Calculated properties

## VSeS (space group P3m1)
DFT-r2SCAN results
calculated band-gap energy: 0.00 eV

## MgZrF6 (space group Fm-3m)
r2SCAN0 results
calculated band-gap energy: 10.57 eV

## β-manganese pyrovanadate
PBE+U results
calculated band-gap energy: 1.67 eV
experiment: band gap = 1.75 eV (beta, monoclinic thortveitite-like, powder, UV-vis diffuse reflectance)

## orthorhombic AgRuF7 (space group Imma, no. 74)
DFT-PBE results
calculated band-gap energy: 0.00 eV

## ZrTi5Te2 (space group P-4m2)
DFT-PBE results
calculated band-gap energy: 0.00 eV

## BiHgO2Br (space group Pbcn)
r2SCAN+D4 results
calculated band-gap energy: 2.01 eV

## GeNF (space group Iba2)
r2SCAN+rVV10 results
calculated band-gap energy: 3.53 eV

## orthorhombic dicesium disulfide (space group Immm, no. 71)
DFT-HSE06 results
calculated band-gap energy: 2.70 eV

## Na2Gd7C4F7 (space group R-3m)
DFT-PBE results
calculated band-gap energy: 0.00 eV

## UFeSi (space group Pnma)
DFT-PBE results
calculated band-gap energy: 0.00 eV

## K7As3 (space group R-3m)
DFT-HSE06 results
calculated band-gap energy: 0.32 eV

## triclinic thallium antimony telluride (space group P-1, no. 2)
DFT-HSE06 results
calculated band-gap energy: 0.72 eV

## CsCaBi (space group P4/nmm)
DD-r2SCANH with spin-orbit coupling results
calculated band-gap energy: 1.80 eV

## monoclinic Ca2YNbO6 (space group P21/c, no. 14)
DFT-HSE06 results
calculated band-gap energy: 5.04 eV

## cubic RbW2O6 (space group Fd-3m, no. 227)
DFT-r2SCAN results
calculated band-gap energy: 0.00 eV

## Ta4W3BH (space group Amm2)
DFT-HSE06 results
calculated band-gap energy: 0.00 eV

## orthorhombic Ba2As (space group Pnma, no. 62)
r2SCAN+rVV10 results
calculated band-gap energy: 0.00 eV

## orthorhombic rhodium oxyhydroxide (space group Pmn21, no. 31)
DFT-HSE06 results
calculated band-gap energy: 2.78 eV

## rhombohedral Mg2WTe2Cl4 (space group R3m, no. 160)
r2SCAN+rVV10 results
calculated band-gap energy: 1.06 eV

## rhombohedral TlTaF6 (space group R-3, no. 148)
DFT-HSE06 results
calculated band-gap energy: 5.97 eV

## rhombohedral Ba2AuO2Cl (space group R-3m, no. 166)
DD-r2SCANH with spin-orbit coupling results
calculated band-gap energy: 4.55 eV

## zinkosite (zinc sulfate)
GW (G0W0@r2SCAN) results
calculated band-gap energy: 7.54 eV

## defect chalcopyrite HgIn2Te4
DD-RSH-CAM with spin-orbit coupling results
calculated band-gap energy: 1.28 eV
experiment: band gap = 0.86 eV (defect chalcopyrite (uncertain), 298 K)

## Rb6(O2)Br4 (space group C2/c)
DFT-HSE06 results
calculated band-gap energy: 3.06 eV